First-principles data

compound & space group & case & method & remark & result & expt. \\
\hline
zinc-blende CdTe & F-43m & (110) surface, 11.4 Å film & rSCAN & - & E$_{vac}$ − E$_{CBM}$ 3.8 eV & CdTe (F-43m): electron affinity 4.28 eV (p-type) \\
Li4TaBiNbVO12 & R3 & - & r2SCAN meta-GGA & doubtful: it includes the strain energy of another functional's geometry & enthalpy of mixing ΔH$_{mix}$ from the R3 end members Li$_4$TaBiNb$_2$O$_{12}$ and Li$_4$TaBiV$_2$O$_{12}$ 3.222 meV/atom & - \\
Hf5Al2C3 & R-3m & neutral Hf interstitial, 30-atom cell, from the pure elements & GGA-PBE & doubtful & formation enthalpy 1.4 eV & - \\
1T-HfSe$_2$ & No. 164 & - & HSE06 hybrid DFT & - & calculated direct band gap 2.132 eV & smallest direct gap 2.02 eV (1T, reflectivity) \\
W$_3$MoS$_7$Te & No. 8 & - & WC & - & calculated band gap 0.9 eV & - \\
In$_5$GaTe$_3$Se$_3$ & No. 8 & ultrathin sheet, 1 layer thick & PBEsol+D3 & - & E$_{vac}$ − E$_{CBM}$ 4.2 eV & - \\
Y$_2$Ru$_3$Co & No. 166 & neutral ruthenium-on-cobalt antisite defect (Ru$_\text{Co}$), 24-site supercell & GGA-PBEsol & - & mean density of states in a window of roughly ±0.4 eV centred on E$_F$ 1.154 states/eV per atom; spin polarization near E$_F$ -13.81 %; net spin magnetisation per cell 2.433 Bohr magnetons; maximum local spin moment 0.771 Bohr magnetons & - \\
ZrNiSi$_2$ & No. 31 & - & GGA-PBE & doubtful: it includes the strain energy of another functional's geometry & formation energy from the elements -0.6 eV/atom & - \\